Simulation summary

L11 CuNi by DFT-HSE06 (remark: doubtful) => volume 12 Å³ per atom
Ca3Fe2O5 (Immm) by WC => density of states within about 0.2 eV of the Fermi level 0.465 states/eV per atom, spin polarisation near the Fermi level -53.03 %, largest spin moment on one atom 2.728 μB
Au3ZnGa2 (P4/mmm, No. 123), at the lattice parameters of Ir3ZnGa2 by optB88-vdW => density of states within about 0.2 eV of the Fermi level 0.225 states/eV per atom
RbLiZn3O4 (Cm, No. 8) by mBJ => calculated band gap 3.4 eV
silicon carbide (Imm2, No. 44) by DFT-r2SCAN => volume 11 Å³ per atom; vs lab value: SiC (R3m): volume = 10.36 Å³/atom (diffraction)
InAl3N3As (P3m1, No. 156) by DFT-HSE06 => volume 14 Å³ per atom
MnFeO2 (P4/mmm, No. 123) by rVV10 => calculated band gap 0.0 eV
ordered Ge0.6Si0.4 (R-3m, No. 166), (0001) in-plane biaxial strain of +1.5% by Tersoff (force field) (remark: without LO-TO splitting) => highest zone-center phonon 480 cm⁻¹
RuCoNiAl3 (P4mm, No. 99), (110) in-plane biaxial strain of -1% by WC => density of states within about 0.2 eV of the Fermi level 0.389 states/eV per atom
InGa5AlSb7 (R3m, No. 160) by DFT-PBEsol => shear modulus (Hill average) 28.11 GPa, Young's modulus (Hill average) 71.00 GPa, elastic constant C11 90.97 GPa, elastic constant C12 31.06 GPa, elastic constant C13 26.57 GPa, elastic constant C33 99.07 GPa
Li3AsO4 (I-42m) by PET-OMat-S (machine-learned potential) => elastic constant C44 59.67 GPa, Poisson's ratio (Hill average) 0.235, longitudinal speed of sound in a polycrystal 6.351 km/s, transverse speed of sound in a polycrystal 3.739 km/s, elastic Debye temperature 557.7 K
ordered PbGe0.5Sn0.5 (Pmm2, No. 25), under an applied pressure of 3 GPa by DFT-r2SCAN => lattice constant a 4.471 Å, lattice constant b 4.514 Å, lattice constant c 13.07 Å, density 7.628 g/cm³, mean distance to the nearest neighbour 2.725 Å, shortest distance from Sn to its first shell of neighbours 2.663 Å